{"compound": "nickel dioxide", "space_group": "P63mc", "method": "optPBE-vdW", "theoretical minimum direct band gap [eV]": 1.044}
{"compound": "Sn2PtSe6", "space_group": "R-3", "system": "sheet, 2 layers", "method": "HSEsol", "theoretical minimum direct band gap [eV]": 1.898, "direction-averaged hole mass m_h (harmonic mean) [m₀]": 1.313}
{"compound": "Re2SeTe3", "space_group": "P-1", "system": "sheet, 2 layers", "method": "rVV10", "theoretical minimum direct band gap [eV]": 0.982}
{"compound": "ScNbO4", "space_group": "C2/m", "system": "(110) surface, 11.1 Å film", "method": "r²SCAN+rVV10", "theoretical minimum direct band gap [eV]": 3.982, "observed": "bulk ScNbO4 (monoclinic wolframite-type, P2/c): band gap = 4.8 eV (powder, UV-vis diffuse reflectance)"}